DFT results

Calculations on PtHf3S3Se5 (P3m1) with PBE+D3(BJ) yield a calculated E_g of 0.15 eV.

With SevenNet-0 (machine-learned potential), we obtain for InSc4N5 (R-3m) (-0.8% biaxial strain in the (0001) plane) an energy relative to the unstrained structure of 1.724 meV per atom and an average in-plane normal stress (+ tensile, − compressive) of -2.941 GPa.

With GGA-PBEsol, we obtain for Zn2MgSe3 (P3m1) a directional harmonic mean hole mass ⟨1/m_h*⟩⁻¹ of 0.325 mₑ, a Hill shear modulus of 22.12 GPa, a Hill-averaged Young's modulus of 58.90 GPa, an elastic stiffness constant C11 of 90.87 GPa and an elastic stiffness constant C12 of 45.06 GPa.

With DFT-LDA, we obtain for In4Te2SeS (P3m1) a lowest zone-center optical phonon frequency (negative if imaginary) of 22.12 cm⁻¹.

Calculations on rhombohedral barium metatitanate (-3% uniaxial strain along [0001]) with PBE0 yield a calculated E_g of 4.27 eV. In the lab, BaTiO3 (P4mm) shows a band gap of 3.1 eV (undoped, approximate).

Calculations on a sheet of PtPdS4 (+1.5% biaxial strain in its plane) with GGA-PBEsol yield an electron effective mass of 0.40 mₑ.

With GGA-PBEsol, we obtain for Ge6SSe3Te2 (C2/m) (at 1.5 GPa) an atomic volume of 21.9 Å3/atom.

Calculations on Zr3CN2 (P-3m1) (+2.25% uniaxial strain along [1-100], other dimensions held) with MACE-MPA-0 (machine-learned potential) yield an energy relative to the unstrained structure of 8.860 meV per atom and an axial stress under uniaxial loading (tensile positive) of 9.759 GPa.

Calculations on MoHfN2 (P-6m2) (+1.6% uniaxial strain along [1-100], other dimensions held) with GGA-PBEsol yield a mean NN distance of 2.096 Å, a shortest bond length from Hf to its first coordination sphere of 2.097 Å and a maximum first-shell bond length around hafnium of 2.192 Å.

With GGA-PBEsol, we obtain for nickel (Fm-3m) a density of 9.385 g/cm^3, a mean NN distance of 2.449 Å, a lattice constant a of 3.463 Å and an average nearest-neighbor distance at the 12-coordinate Ni site of 2.449 Å. In the lab, it shows a density of 8.9 g/cm³ (cubic, 293 K) and a = 3.52 Å.

Calculations on Al4O5 (Cmcm) (at 2.5 GPa) with GGA-PBEsol yield an atomic volume of 10.1 Å3/atom.

Calculations on Al3AsBi2 (P3m1) with DFT-LDA yield a ΔE_f of -0.11 eV per atom.

Calculations on NaGe3 (Pm-3m) with rSCAN yield an atomic volume of 19.2 Å3/atom.

Calculations on Na2SrSnO4 (P-6m2) (+1.6% uniaxial strain along [0001], other dimensions held) with GGA-PBE yield an energy relative to the unstrained structure of 1.378 meV per atom and an axial stress under uniaxial loading (tensile positive) of 1.851 GPa.

Calculations on Sn2GeTe3 (P-3m1) (+2% uniaxial strain along [0001], other dimensions held) with GGA-PBEsol yield an axial stress under uniaxial loading (tensile positive) of 1.597 GPa.

With DFT-LDA, we obtain for Ga6P3As2Sb (P1) (remark: doubtful: it includes the strain energy of another functional's geometry) a ΔE_f of -0.29 eV per atom.

Calculations on Cu2O (Pn-3m) (+2% uniaxial strain along [110], other dimensions held) with DFT-LDA yield an electron effective mass of 0.90 mₑ. When unstrained Cu2O (Pn-3m) is measured, the electron mass is 1 m_e.

Calculations on SiGe (I-4m2) (+3% uniaxial strain along [110], other dimensions held) with MACE-MPA-0 (machine-learned potential) yield a lowest zone-center optical phonon frequency (negative if imaginary) of 92.83 cm⁻¹.

With r²SCAN, we obtain for MoW3GeSi7 (Amm2) (+1.5% biaxial strain in the (010) plane) a near-Fermi-level density of states (DOS, window half-width ≈ 0.4 eV) of 0.126 states/eV per atom, an energy relative to the unstrained structure of 9.644 meV per atom and an average in-plane normal stress (+ tensile, − compressive) of 7.400 GPa.

With GGA-PBE, we obtain for AgSrSeCl (P4/nmm) a density of 5.170 g/cm^3, a mean NN distance of 2.871 Å, a lattice constant a of 4.556 Å, a lattice parameter c of 9.590 Å and an average nearest-neighbor distance at the 4-coordinate Cl site of 2.934 Å.

With GGA-PBEsol, we obtain for octalithium plumbate (R-3) (+1.6% uniaxial strain along [0001], other dimensions held) a mean NN distance of 1.937 Å, a shortest bond length from O to its first coordination sphere of 1.884 Å and a maximum first-shell bond length around oxygen of 2.208 Å.

With PBE+D3(BJ), we obtain for Ba3SnS5 (I4/mcm) a calculated lowest direct band-gap energy E_dir of 1.503 eV.

Calculations on a sheet of GaSe (+0.75% biaxial strain in its plane) with PBEsol+D3 (remark: without LO-TO splitting) yield an ω_max(Γ) of 316 cm⁻¹.

Calculations on Al6Sb5Bi (P-4m2) with PET-OMAD-S (machine-learned potential) yield a ΔE_f of -0.08 eV per atom.

With GGA-PBEsol, we obtain for orthorhombic indium(II) sulfide (Pnnm) (started as P21/c) an atomic volume of 22.9 Å3/atom. Experimentally, it has a volume of 23.29 Å³/atom (diffraction).

With DFT-LDA, we obtain for h-boron nitride an electron effective mass of 0.50 mₑ.

With rigid-ion Morse (force field), we obtain for Ba2ZrTiO6 (P4/mmm) (-2% biaxial strain in the (110) plane) an atomic volume of 13.5 Å3/atom.

With PBE+U, we obtain for MgSb2VO6 (R3) a ΔE_f of -2.18 eV per atom.

With HSE06@PBE, we obtain for TaLi2PO6 (P4/m) a calculated lowest direct band-gap energy E_dir of 4.630 eV.

Calculations on Li2O (Fm-3m) (-0.8% biaxial strain in the (111) plane) with GGA-PBE yield an energy relative to the unstrained structure of 0.585 meV per atom and an average in-plane normal stress (+ tensile, − compressive) of -1.435 GPa.

With MACE-MPA-0 (machine-learned potential), we obtain for zinc monoxide (R-3m) (on the lattice of NiO) a Hill shear modulus of 81.05 GPa, a Hill-averaged Young's modulus of 218.5 GPa, an elastic stiffness constant C11 of 335.4 GPa, an elastic stiffness constant C12 of 192.1 GPa, an elastic stiffness constant C44 of 88.00 GPa and a polycrystalline Poisson's ratio ν (Hill average) of 0.348. Experiment gives unstrained ZnO (P63mc) a shear modulus of 45.5 GPa (single crystal, 298 K), a Young's modulus of 123 GPa and a Poisson's ratio of 0.35.

Calculations on NiFeN (P4/mmm) (+1.5% biaxial strain in the (001) plane) with r²SCAN yield a magnetic moment per atom of 0.98 μB/atom.